Simulation summary

stannite Ag2ZnSiSe4 was studied in DFT-HSE06, where its cell length a equals 5.589 Å, its lattice parameter c equals 12.50 Å, its mass density equals 5.317 g/cm³, its mean nearest-neighbour distance equals 2.409 Å, its shortest bond length from Ag to its first coordination sphere equals 2.654 Å and its d_max from Ag to its first coordination shell equals 2.654 Å. CsCoC4O4 (I-4) (-1.5% biaxial strain in the (001) plane) was studied in DFT-HSE06, where its computed min. direct gap equals 5.159 eV. Within PET-OMAD-S+D3(BJ) (machine-learned potential), ordered Sn0.25Ge0.75O2 (#12) (+2% strain along [100], no Poisson relaxation) is found to have an E(ε) − E(0) of 3.235 meV/atom and a stress along the uniaxial loading direction (positive for tension) of 5.114 GPa. Within DFT-r2SCAN, Nb2TiCrN4 (#74) is found to have a net magnetization of 0.32 Bohr magnetons per atom. Within PET-MAD-S 1.6 (machine-learned potential), SrCa3Po4 (Pm-3m) is found to have a G_VRH of 24.08 GPa, a Hill Young's modulus EH of 59.31 GPa, an elastic stiffness coefficient c11 of 79.94 GPa, an elastic stiffness coefficient c12 of 15.31 GPa, an elastic stiffness coefficient c44 of 19.74 GPa and a Poisson's ratio from the Hill-averaged bulk and shear moduli of 0.232. chromium disulfide (CrS2) (#42) was studied in rev-vdW-DF2, where its mean atomic volume equals 16.2 Å^3/atom. TaNb2Mn3 (#139) was studied in MACE-MPA-0 (machine-learned potential), where its E_f equals -0.21 eV per atom. In the lab, C10H4Br2N4S4 (P21/c) shows a volume of 15.41 Å³/atom (296 K, diffraction). C10H4Br2N4S4 (#14) was studied in rVV10, where its mean atomic volume equals 14.9 Å^3/atom. Within TM, Ti2NiF9 (P-3m1) is found to have a net magnetization of 0.23 Bohr magnetons per atom. Within DFT-PBEsol, Pd2CuSn (#123) (4 GPa) is found to have a mean atomic volume of 14.7 Å^3/atom. filled beta-cristobalite-type CsTaN2 was studied in DFT-r2SCAN (remark: doubtful), where its directional harmonic mean hole mass ⟨1/mh*⟩⁻¹ equals 0.513 m0. Within DFT-r2SCAN, La3In2Ge4 (#12) is found to have a mean first-shell distance ⟨R⟩ for the La site of 3.305 Å. Ga2TeSe (Ima2) (+3% biaxial strain in the (001) plane) was studied in DFT (LDA), where its mean atomic volume equals 24.4 Å^3/atom. Within DFT-HSE06, Cu2CdSnTe4 (#39) (remark: doubtful: it includes the strain energy of another functional's geometry) is found to have a relative energy vs. I-42m ordering of 74.05 meV/atom. Within rev-vdW-DF2, Li2TiBr6 (#162) is found to have a min. optical phonon freq. at Γ (imag. as negative) of 59.95 cm-1. Within DFT-HSE06, Ga2BPAs2 (#44) (ε_biax = +2% in the (001) plane) is found to have a mean atomic volume of 19.0 Å^3/atom. In the lab, Kr (solid, Fm-3m) at ambient pressure shows a refractive index of 1.367 (at 589 nm, 67 K). krypton (Kr) (#225) (8 GPa) was studied in DFT-r2SCAN, where its threshold energy for strong absorption (10 per micrometer) equals 9.611 eV, its power reflection coefficient at 589 nm equals 6.099 %, its n at 589 nm equals 1.656, its extinction coefficient at 589 nm equals 0.000, its n at 193 nm equals 1.801 and its extinction coefficient at 193 nm equals 0.000. Within DFT-PBEsol, Ag3CrF7 (#8) (same cell size and shape as Ag3TiF7) is found to have a D(E) averaged from about 0.4 eV below to about 0.4 eV above EF of 0.430 states/eV per atom, a spin polarization near the Fermi level of 80.43 % and a maximum local spin moment of 1.848 Bohr magnetons. In experiments on MnS2 (Pa-3), the volume is 18.76 Å³/atom (diffraction). manganese disulfide (MnS2) (#42) was studied in vdW-DF-cx, where its mean atomic volume equals 15.8 Å^3/atom. Within DFT-r2SCAN, Ga4TiO8 (#12) is found to have a cell length a of 12.26 Å, a unit-cell edge length b of 3.032 Å, a lattice parameter c of 9.518 Å, a mass density of 5.167 g/cm³, a mean nearest-neighbour distance of 1.878 Å and an angle β between the conventional lattice vectors a and c of 124.3 degrees. Within DFT-r2SCAN, BeMnS2 (#122) (4.5 GPa) is found to have a threshold energy for strong absorption (10 per micrometer) of 2.926 eV, a power reflection coefficient at 589 nm of 21.34 %, a n at 589 nm of 2.717, an extinction coefficient at 589 nm of 0.000, a n at 193 nm of 2.441 and an extinction coefficient at 193 nm of 1.377. Experimentally, unstrained TiO2 (anatase, I41/amd) has an electron mass of 1 m_e (single crystal). Within DFT-PBEsol, brookite titanium dioxide (sheared by +6.75% between the [010] and [001] axes) is found to have an electron band mass of 1.70 m0. Within DFT-r2SCAN, RuNi2AgCu4 (#166) is found to have an E_f of 0.24 eV per atom. Within LAK, Ba2SrAlO (#123) is found to have an E_f of -1.21 eV per atom. Sc2InN (R-3m) (+2% uniaxial strain along [0001]) was studied in DFT-r2SCAN, where its cell length a equals 3.264 Å, its lattice parameter c equals 22.68 Å, its mass density equals 5.208 g/cm³, its mean nearest-neighbour distance equals 2.478 Å, its shortest bond length from In to its first coordination sphere equals 3.180 Å and its d_max from In to its first coordination shell equals 3.264 Å. Na2H4GaO4Cl (#129) was studied in MACE-MPA-0+D3(BJ) (machine-learned potential), where its elastic stiffness coefficient c44 equals 19.64 GPa, its Poisson's ratio from the Hill-averaged bulk and shear moduli equals 0.303, its polycrystalline longitudinal sound velocity equals 4.357 km/s, its transverse elastic wave velocity in the polycrystal equals 2.315 km/s and its elastic Debye temperature θD equals 335.3 K. Experimentally, SrRuO3 (phase not stated) at ambient pressure has a band gap of 0 eV (metallic, no gap). SRO (SrRuO3) (#186) (5 GPa) was studied in DFT-r2SCAN, where its computed bandgap equals 0.00 eV. zinc metasilicate (ZnSiO3) (#155) (ε_biax = -1.5% in the (0001) plane, all other strains zero) was studied in DFT-PBEsol, where its E(ε) − E(0) equals 7.971 meV/atom and its ⟨σ∥⟩ (tension positive) equals -9.427 GPa. Within DFT-r2SCAN, Cu3W13 (#38) is found to have a mass density of 17.52 g/cm³, a mean nearest-neighbour distance of 2.671 Å, a cell length a of 6.327 Å, a unit-cell edge length b of 8.784 Å, a lattice parameter c of 8.801 Å and a mean first-shell distance ⟨R⟩ for the W site of 2.832 Å. Within DFT-r2SCAN, Cu3InSn3Bi (#25) is found to have a computed bandgap of 0.00 eV. Within HSE06+BSE, ScBiO3 (P-3m1) is found to have a refractive index at 589 nm including excitonic effects of 2.696. Sc6Ru3Pd2 (#71) was studied in DFT-PBEsol, where its mean atomic volume equals 17.6 Å^3/atom.